Computed values

1. AuReO4 [I-4]: r2SCAN (remark: doubtful: it relaxed to a cell whose proportions differ from the given one's by over 8%) enthalpy of formation -1.00 eV per atom
2. diamond (C), uniaxial strain ∥ [111]: +2.4%: LCBOP (force field) mean atomic volume 5.8 Å³ per atom [experiment: unstrained C (Fd-3m): volume = 5.67 Å³/atom (diffraction)]
3. TeSe2 [C2/m], +2% uniaxial strain along [001], other dimensions held: HSE06+D3(BJ) (remark: doubtful: it relaxed to a cell whose proportions differ from the given one's by over 8%) theoretical band-gap energy 0.37 eV
4. Pt2NbTaLa [I-4m2]: PBEsol near-Fermi-level density of states (DOS, window half-width ≈ 0.2 eV) 1.338 states/eV per atom
5. AlSc3N4 [R-3m]: PET-MAD-S 1.6 (machine-learned potential) average κ_L at 300 K 19.79 W/mK, lattice thermal conductivity κ_⊥ (normal to c) at 300 K 20.00 W/mK, lattice thermal conductivity κ_L along c at 300 K 19.35 W/mK, isotopically pure lattice thermal conductivity κ_pure at 300 K, averaged over x, y and z 19.79 W/mK
6. NbZr2HfN4 [Pmmm]: PBEsol mean atomic volume 11.4 Å³ per atom
7. In3ZnBa2 [Cm]: PBEsol intrinsic resistivity at 300 K 62.2 μΩ cm
8. Nb2Ta3TiC3 [P3m1]: LDA theoretical band-gap energy 0.00 eV
9. FeTiB2 [Amm2]: r2SCAN near-Fermi-level density of states (DOS, window half-width ≈ 0.2 eV) 0.237 states/eV per atom, average v_F 3.270 10⁵ m/s, spin polarization near E_F 25.47 %, maximum site-projected spin moment 2.159 μB
10. BiPtTe [Pmn21], uniaxial strain ∥ [001]: +2.4%: PET-OMAD-S (machine-learned potential) lowest optical phonon frequency at Γ (imaginary shown as negative) 45.62 cm-1
11. inverse Heusler AlCoTi2: r2SCAN (remark: doubtful) lowest optical phonon frequency at Γ (imaginary shown as negative) 171.5 cm-1
12. YScC [P2/m], +2.4% uniaxial strain along [010]: HSE06 (remark: without LO-TO splitting) highest optical phonon frequency at Γ 550 cm-1
13. InGaAlP3 [Cmc21]: PET-MAD-S 1.6 (machine-learned potential) lowest optical phonon frequency at Γ (imaginary shown as negative) 54.89 cm-1, average κ_L at 300 K 27.13 W/mK, isotopically pure lattice thermal conductivity κ_pure at 300 K, averaged over x, y and z 27.37 W/mK
14. MgTi3C [Pm-3m]: WC near-Fermi-level density of states (DOS, window half-width ≈ 0.2 eV) 0.610 states/eV per atom
15. Bi4As2Se3 [P-3m1], uniaxial strain ∥ [1-100]: -3%: HSE06+D3 strain averaged over the two transverse directions 0.935 %
16. MgHgZn2Se4 [P-4m2]: WC mean atomic volume 24.8 Å³ per atom
17. Ba [Im-3m], -3% biaxial strain parallel to (001): HSE06 mean atomic volume 65.7 Å³ per atom [experiment: unstrained Ba (Im-3m): volume = 62.50 Å³/atom (5 K, diffraction)]
18. TaLiNaCsS4 [I-4], pressurized to 2 GPa: r2SCAN+D3(BJ)+SOC mean atomic volume 25.4 Å³ per atom
19. CrCoO3 [R-3]: PBEsol bulk modulus B_0 259 GPa
20. LaTeO3F [P-1]: r2SCAN+D4 reciprocal of the direction-averaged inverse hole effective mass 1.792 m0
21. Cu3InS2 [C2/m]: PBEsol enthalpy of formation -0.19 eV per atom
22. MgTiCu2 [P4/mmm]: SCAN near-Fermi-level density of states (DOS, window half-width ≈ 0.2 eV) 0.534 states/eV per atom, average v_F 4.411 10⁵ m/s, spin polarization near E_F 21.34 %, maximum site-projected spin moment 0.309 μB
23. Ba2Zn4Al2SiGe [Amm2], -0.75% uniaxial strain along [001]: PBEsol near-Fermi-level density of states (DOS, window half-width ≈ 0.2 eV) 0.367 states/eV per atom, strain energy E_s 0.268 meV per atom, uniaxial stress (+ tensile, − compressive) -0.573 GPa
24. TiN [Pm-3m]: PBEsol (remark: doubtful: two programs disagree under PBEsol) net spin moment 0.07 μ_B/atom
25. CoZrAs [F-43m]: PBEsol lowest optical phonon frequency at Γ (imaginary shown as negative) 222.8 cm-1, mean electronic dielectric constant ε_∞ 18.01, average κ_L at 300 K 21.48 W/mK, isotopically pure lattice thermal conductivity κ_pure at 300 K, averaged over x, y and z 22.11 W/mK, directionally averaged long-wavelength refractive index 4.244, birefringence (n_e − n_o) 0.000
26. CdBeSe2 [Pmn21]: HSE06 lattice constant a 3.920 Å, lattice parameter b 8.083 Å, c 5.615 Å, mass per unit volume 5.216 g cm⁻³, average nearest-neighbor distance 2.324 Å
27. Y2WN4 [Fddd]: PBEsol lowest optical phonon frequency at Γ (imaginary shown as negative) 82.71 cm-1
28. Ag3Pt [Pm-3m], +2% [001] uniaxial strain, lateral dimensions fixed: WC (remark: without LO-TO splitting) highest optical phonon frequency at Γ 189 cm-1
29. Ni2PdHfGe2 [P4mm], +1% biaxial strain parallel to (001): PBEsol near-Fermi-level density of states (DOS, window half-width ≈ 0.2 eV) 1.002 states/eV per atom, direction-averaged Drude plasma frequency 3.515 eV, basal-plane Drude plasma energy ħω_p 3.831 eV, direction-averaged ρλ 11.22 10⁻¹⁶ Ω m², resistivity–mean free path product in the basal plane 9.730 10⁻¹⁶ Ω m², ρ_0λ along c 16.18 10⁻¹⁶ Ω m²
30. AgAu5Cd2 [I4/mmm]: PET-MAD-S 1.6 (machine-learned potential) elastic stiffness constant C44 27.07 GPa, ν_H 0.414, v_L (polycrystal) 2.939 km/s, transverse sound velocity v_t of the polycrystalline aggregate 1.124 km/s, elastic Debye temperature θ_D 144.4 K
31. GaMg3N [Pm-3m]: LDA lowest optical phonon frequency at Γ (imaginary shown as negative) 159.9 cm-1
32. CaK2IBr3 [Cm]: r2SCAN lattice constant a 13.84 Å, lattice parameter b 4.346 Å, c 9.359 Å, mass per unit volume 3.271 g cm⁻³, average nearest-neighbor distance 3.056 Å, ∠(a, c) of the conventional cell 119.0 deg